Calculated properties

Al2 Mg2 S2 Se3 (P-3m1, trigonal), -3% uniaxial strain along [1-100] / HSE06+D3 / lattice constant a: 3.728 Å / lattice constant c: 15.86 Å / density: 3.443 g/cm³ / mean distance to the nearest neighbour: 2.354 Å / shortest distance from Al to its first shell of neighbours: 2.156 Å / longest distance from Al to its first shell of neighbours: 2.156 Å
Nb1 Si4 W1 (P4/nmm, tetragonal) / PET-OMat-S (machine-learned potential) / bulk modulus: 186 GPa
Sn1 Y2 Zn6 (P-3m1, trigonal) / r2SCAN / volume: 19 Å³ per atom
Ba2 Cd1 O3 (C2/c, monoclinic) / PBEsol / transverse speed of sound in a polycrystal: 2.094 km/s / elastic Debye temperature: 262.8 K
Ag2 Cu1 Ni1 (C2/m, monoclinic) / PBEsol / net magnetic moment: 0.1 μB per atom
Ba2AuO2F (R-3m) / DD-RSH-CAM / computed band gap: 5.1 eV
Al6 Co1 Ir2 Ti3 (Cmmm, orthorhombic), at 20 GPa / HSE06 / computed band gap: 0.0 eV
Cl6 S1 Tl2 (Fm-3m, cubic) / HSE06 / formation energy: -0.5 eV per atom
Co1 Zn1 Zr1 (Cmcm, orthorhombic), -0.8% uniaxial strain along [001] / LDA / volume: 14 Å³ per atom
Al1 Ga1 Pt2 (I4/mmm, tetragonal) / MS2 / density of states within about 0.2 eV of the Fermi level: 0.379 states/eV per atom / mean Fermi velocity: 8.870 10⁵ m/s
Ga2 Mg1 Sr1 (R3m, rhombohedral) / HSEsol / computed band gap: 0.0 eV
C1 Cr1 N1 Zr1 (R3m, rhombohedral) / HSE06 (remark: not the ground state) / formation energy: -0.8 eV per atom
LiNbO3-type magnesium titanate (R3c, rhombohedral), +2% biaxial strain in the (10-10) plane, other dimensions held / optPBE-vdW / energy relative to the unstrained cell: 8.363 meV/atom / mean in-plane stress, positive in tension: 6.462 GPa
Cd1 S4 Zn3 (R3m, rhombohedral), at 3 GPa / r2SCAN+D3(BJ)-ATM / computed band gap: 2.2 eV [lab value: Cd0.25Zn0.75S (alloy, P63mc): band gap = 3.2 eV (film, optical absorption)]
Ga1 Pt1 Sc1 Y1 (Amm2, orthorhombic) / r2SCAN / density of states within about 0.2 eV of the Fermi level: 0.680 states/eV per atom / mean Fermi velocity: 3.452 10⁵ m/s / Drude plasma energy (mean over directions): 3.362 eV / resistivity times mean free path, ρλ (mean over directions): 16.16 10⁻¹⁶ Ω m²
Mg1 O2 Zn1 (R3m, rhombohedral), -1% biaxial strain in the (0001) plane / GLLB-SC / computed smallest direct gap: 3.879 eV [lab value: Mg1 O2 Zn1 (alloy, P63mc): band gap = 4.5 eV (film)]
Cs1 I2 In1 (C2/c, monoclinic) / PBEsol / bulk modulus: 8 GPa
MgCd2BeSSe3 (Pm) / r2SCAN+SOC / mean electron effective mass: 0.18 electron masses
Cd2 Li2 P1 Sb1 (R3m, rhombohedral) / revPBE0 / computed band gap: 1.1 eV
stishovite (SiO2) (P42/mnm) / PBEsol / volume: 8 Å³ per atom [lab value: volume = 7.75 Å³/atom (diffraction)]
AgBiOTe (P4/nmm) / r2SCAN / volume: 21 Å³ per atom
Bi1 In3 O16 Ta4 (P1, triclinic) / PBEsol / elastic Debye temperature: 386.5 K
Bi2 In1 Sr1 (C2/m, monoclinic) / vdW-DF-cx / volume: 31 Å³ per atom
Ga1 Mg1 Rh1 Ti1 (F-43m, cubic) / LDA (VWN) / mean electron effective mass: 1.56 electron masses